Compound & Space group & Case & Theory & Remark & Result & expt. \\
\hline
mercury(II) chloride & Pnma & - & r2SCANh & - & formation energy -0.81 eV per atom & formation enthalpy = -55 kcal/mol (HgCl2 type, 298 K) \\
cesium antimony bromide & P-3m1 & - & PBE+D3 & - & lattice constant a 7.902 Å; lattice constant c 9.743 Å & a = 7.93, c = 9.716 Å (diffraction) \\
Ni3(BO3)2 & Pnnm & - & B3LYP & of the electrons alone, at long wavelengths & refractive index 1.93; birefringence 0.0573 & - \\
alpha-BaZn2As2 & - & on the r2SCAN structure & mTASK & - & computed least direct gap 1.13 eV & - \\
Yb2Ti2O7 & Fd-3m & - & optB86b-vdW & - & lattice constant a 10.055 Å & a = 10.091 Å (diffraction) \\
RbPb2Br5 & I4/mcm & - & HSE06+D3 & - & formation energy -1.26 eV per atom & - \\
chromium arsenide & Pnma & - & SCAN & - & bulk modulus 107 GPa & - \\
rock-salt SrO & Fm-3m & - & rev-vdW-DF2 & - & elastic constant C33 183 GPa; elastic constant C44 53.8 GPa; elastic constant C66 53.8 GPa & C44 = 56 GPa (NaCl type, single crystal, 298 K) \\
D024 TiNi3 & - & - & r²SCAN & - & bulk modulus 214 GPa & - \\
DyFeO3 orthoferrite & - & on the r2SCAN+U structure & HSE & on the structure from r²SCAN+U, of the electrons alone, at long wavelengths & refractive index 2.23; birefringence 0.0522 & size of the birefringence = 0.034 (orthorhombic perovskite, at 633 nm) \\
B33 HfPt & - & - & PET-MAD (a learned potential that was trained on r2SCAN), at its own relaxed structure and not DFT's & - & formation energy -1.22 eV per atom & formation enthalpy = -226 kJ/mol, or -1.171 eV/atom (experimental value quoted from Gachon et al.) \\
barium yttrium tantalate & Fm-3m & - & GGA-PBEsol & - & lattice constant a 8.412 Å & a = 8.435 Å (diffraction) \\
ScNi2 & Fd-3m & - & r2SCANh & - & formation energy -0.45 eV per atom & formation enthalpy = -129 kJ/mol, or -0.446 eV per atom (give or take 0.024, by direct synthesis calorimetry) \\
half-Heusler MnPtSn & - & - & revPBE+D3 & - & spin moment of Mn 3.67 μB & ordered moment = 3.52 μB (cubic half-Heusler, for Mn, 2 K, powder neutron diffraction) \\
zinc-blende gallium(III) phosphide & F-43m & - & optB86b-vdW & without LO-TO splitting & highest zone-center phonon frequency 350 cm⁻¹ & highest zone-centre phonon = 365 cm⁻¹ (zincblende, quoted experimental phonon frequency) \\
half-Heusler LaPdBi & - & - & AM05 & - & elastic constant C33 139 GPa; elastic constant C44 31.1 GPa; elastic constant C66 31.1 GPa & - \\
LaSbS2Br2 & P21/c & - & revPBE & it relaxed far from the starting structure & formation energy -1.30 eV per atom & - \\
zircon-type scandium orthophosphate & - & - & revPBE & - & volume 11.1 Å³ per atom & volume = 10.43 Å³/atom (diffraction) \\
monoclinic zinc tungstate & - & - & optB88-vdW & - & formation energy -2.18 eV per atom & formation enthalpy = -1235 kJ/mol (298 K) \\
zinc-blende cuprous bromide & - & - & r2SCAN+D4 & - & TO phonon at Γ 139 cm⁻¹ & zone-centre TO phonon = 121 cm⁻¹ (zinc blende, 190 K, Raman) \\
palladium silicide & P-62m & - & optB86b-vdW & - & formation energy -0.68 eV per atom & formation enthalpy = -240 kJ/mol (298 K) \\
tetragonal iron(II) telluride & P4/nmm & - & LAK & - & formation energy -0.12 eV per atom & - \\
1T-CrTe2 & P-3m1 & - & rVV10 & - & spin moment of Cr 2.68 μB & - \\
zinc-blende ZnTe & - & - & rev-vdW-DF2 & - & elastic constant C33 64.7 GPa; elastic constant C44 29.9 GPa; elastic constant C66 29.9 GPa & C44 = 31.2 GPa (cubic) \\